{"formula": "scheelite-type LaAsO₄", "xc": "DFT-r2SCAN", "lattice constant a [Å]": 5.190, "lattice constant c [Å]": 11.88, "density [g/cm³]": 5.767, "mean distance to the nearest neighbour [Å]": 1.831, "expt.": "a = 5.169 Å (X-ray diffraction)"}
{"formula": "ZnAlSbTe", "sg": "R3m", "xc": "DFT-r2SCAN", "energy of formation [eV/atom]": -0.4}
{"formula": "Li3AgBr4", "sg": "I-42m", "xc": "DFT-r2SCAN", "mean electron mass [m_e]": 0.39}
{"formula": "PbSi3CGe3", "sg": "Amm2", "case": "+0.75% biaxial strain in the (010) plane", "xc": "DFT-r2SCAN", "volume [Å³/atom]": 19}
{"formula": "MoAgNi₂", "sg": "I4/mmm", "xc": "DFT-HSE06", "volume [Å³/atom]": 13}
{"formula": "LiNO₃", "sg": "R32", "xc": "SevenNet-0 (machine-learned potential)", "volume [Å³/atom]": 11}
{"formula": "ZnSnF₆", "sg": "R3̄", "case": "+3% (0001) biaxial strain", "xc": "HSE06+BSE", "binding energy of the lowest direct exciton [eV]": 1.233, "refractive index at 589 nm with excitons": 1.538}
{"formula": "ZrZnPb₂", "sg": "P4/mmm", "case": "1.5 GPa", "xc": "DFT-HSE06", "lowest optical phonon at the zone centre (negative if imaginary) [cm⁻¹]": 60.13}
{"formula": "Ru₅Ge", "sg": "P2/m", "xc": "DFT (LDA)", "density of states within about 0.4 eV of the Fermi level [states/eV per atom]": 1.069}
{"formula": "InGa₃Al₂Sb₆", "sg": "C222", "xc": "DFT-PBEsol", "mean electron mass [m_e]": 0.03}
{"formula": "NaMgCuF₆", "sg": "P312", "xc": "SevenNet-l3i5 (machine-learned potential)", "shear modulus (Hill average) [GPa]": 19.48, "Young's modulus (Hill average) [GPa]": 50.22, "elastic constant C11 [GPa]": 88.57, "elastic constant C12 [GPa]": 39.58, "elastic constant C13 [GPa]": 23.27, "elastic constant C33 [GPa]": 41.42}
{"formula": "Co₂AlGe₂", "sg": "P3̄m1", "xc": "DFT (LDA)", "volume [Å³/atom]": 13}